Simulation summary

Compound & Space group & Case & Method & Remark & Result & experimental value \\
\hline
InHg2CuS4 & Cm & - & r2SCAN & without LO-TO splitting & highest phonon wavenumber at q = 0 (without LO–TO splitting) 316 cm^-1 & - \\
AuRbC2 & P42/mmc & - & evGW@r2SCAN & - & computed band-gap energy 4.10 eV & - \\
AlGa2Pd2 & P-3m1 & - & PBEsol & - & bulk resistivity at room temperature 9.8 μΩ cm & - \\
SrGeTa2O8 & C2/m & - & r2SCAN & doubtful & conduction-band effective mass 1.86 m₀ & - \\
gamma-indium(II) selenide & - & at 4 GPa & r2SCAN+D3(BJ) & - & frequency of the lowest Γ-point optical mode (negative values denote imaginary frequencies) 43.23 cm^-1; average lattice thermal conductivity at room temperature 7.707 W m⁻¹ K⁻¹; lattice thermal conductivity perpendicular to the c axis at room temperature 9.185 W m⁻¹ K⁻¹; c-axis phonon thermal conductivity κ_ph at room temperature 4.752 W m⁻¹ K⁻¹; κ_l,avg (300 K, no isotope scattering) 7.850 W m⁻¹ K⁻¹ & InSe (R3m) at ambient pressure: thermal conductivity 0.76 W/(m K) (along c, 295 K, time-domain thermoreflectance); InSe (γ, R3m) at ambient pressure: thermal conductivity 8.5 W/(m K) (in the basal plane), thermal conductivity 0.76 W/(m K) (along c) \\
NiCu2 & I4/mmm & -1.6% uniaxial strain along [110] & optPBE-vdW & - & average volume per atom 11.7 Å³ per atom & - \\
BAl4Sb5 & I-4 & - & MACE-MPA-0 (machine-learned potential) & - & bulk elastic modulus 58 GPa & - \\
AgScSrTe3 & Cmcm & - & GW (G0W0@HSE06) & - & computed E_g (direct) 1.733 eV & - \\
ordered In0.25Al0.75Sb & I-42m & (100) plane strained biaxially by -1% & PBEsol & doubtful & static dielectric constant κ 14.5 & - \\
ordered LaAl0.25Ga0.75 & Cm & +2% (001) biaxial strain, out-of-plane dimension fixed & r2SCAN & - & average nearest-neighbor distance ⟨d_NN⟩ 2.980 Å; shortest Ga–X distance (X in the first shell) 2.659 Å; maximum first-shell Ga–neighbour separation r_max 2.685 Å & - \\
PbCs2BrCl2I & Imm2 & - & PBEsol & - & conduction-band effective mass 0.26 m₀ & - \\
InAuBa2O4 & P4/mmm & - & PBEsol & - & frequency of the lowest Γ-point optical mode (negative values denote imaginary frequencies) 52.63 cm^-1; absorption edge at α = 10 μm⁻¹ 3.325 eV; reflectivity at 589 nm 18.53 %; n(589 nm) 2.511; extinction coefficient at 589 nm 0.039; n(193 nm) 1.962 & - \\
PdNiV4 & Cmmm & +3% (001) biaxial strain, out-of-plane dimension fixed & r2SCAN+rVV10 & - & computed band-gap energy 0.00 eV & - \\
RuNb2TiN4 & P-3m1 & - & PBEsol & - & bulk elastic modulus 320 GPa & - \\
diindium pentatelluride & I4/m & (001) plane strained biaxially by -1.5% & PBEsol & doubtful & static dielectric constant κ 26.2 & - \\
CuSnPTe & R3m & on the lattice of CuSnAsTe & r2SCAN & - & frequency of the lowest Γ-point optical mode (negative values denote imaginary frequencies) 49.14 cm^-1 & - \\
Ir3Na3SeS5 & Cm & - & r2SCAN+SOC & - & ΔE_mix vs. R-3m NaIrS2 and R-3m NaIrSe2 6.161 meV per atom & - \\
PtCoY2B & P4/mmm & - & PBEsol & - & computed band-gap energy 0.00 eV & - \\
fcc copper & - & (110) plane strained biaxially by +1% & HSE06 & - & density of states within about 0.2 eV of the Fermi energy 0.225 states/eV per atom; mean Fermi velocity ⟨v_F⟩ 14.51 10⁵ m/s & - \\
V2TiC & Cmcm & - & SevenNet-l3i5 (machine-learned potential) & doubtful: it relaxed to a cell whose proportions differ from the given one's by over 8% & frequency of the lowest Γ-point optical mode (negative values denote imaginary frequencies) 149.4 cm^-1 & - \\
Sc2Ag2S3Se & C2 & (001) plane strained biaxially by +1% & PBEsol & - & strain energy 0.632 meV per atom; average in-plane stress (tensile positive) 0.427 GPa & - \\
K2CdSnS4 & C2 & - & r2SCAN & - & computed E_g (direct) 2.411 eV & - \\
LaInAlGe2 & P3m1 & - & PET-OMat-S (machine-learned potential) & - & average volume per atom 24.9 Å³ per atom & - \\
PbGe3O8 & R-3 & - & PBEsol & - & bulk elastic modulus 201 GPa & - \\
Au3NbTe4 & P-43m & - & PET-MAD-S 1.6 (machine-learned potential) & without LO-TO splitting & highest phonon wavenumber at q = 0 (without LO–TO splitting) 220 cm^-1 & - \\
TaNb5 & Cmmm & - & HSE06 & - & computed band-gap energy 0.00 eV & - \\
GaCdSbTe & R3m & - & r2SCAN & - & E_f -0.35 eV/atom & - \\
Hf3TaAs & Pm-3m & - & AM05 & - & density of states within about 0.2 eV of the Fermi energy 0.709 states/eV per atom & - \\
kesterite Cu2ZnSnSe4 & I-4 & +1% biaxial strain in the (001) plane & HSE06 & - & computed band-gap energy 0.73 eV & unstrained Cu2ZnSnSe4 (tetragonal, I-4): band gap 1.0 eV \\
ordered Ta1.5Nb0.5W & P4/mmm & - & HSE03 & - & computed band-gap energy 0.00 eV & - \\
Eu6STe5 & C2/m & - & MACE-MPA-0 (machine-learned potential) & - & bulk elastic modulus 40 GPa & - \\
AlTa & P-6m2 & - & LDA & - & density of states within about 0.2 eV of the Fermi energy 0.510 states/eV per atom; mean Fermi velocity ⟨v_F⟩ 5.800 10⁵ m/s; directionally averaged bare plasma frequency 5.652 eV; in-plane Drude plasma frequency 6.414 eV; Drude plasma frequency for light polarized along c 3.680 eV; direction-averaged resistivity scaling figure of merit (ρ_0λ) 10.18 10⁻¹⁶ Ω m² & - \\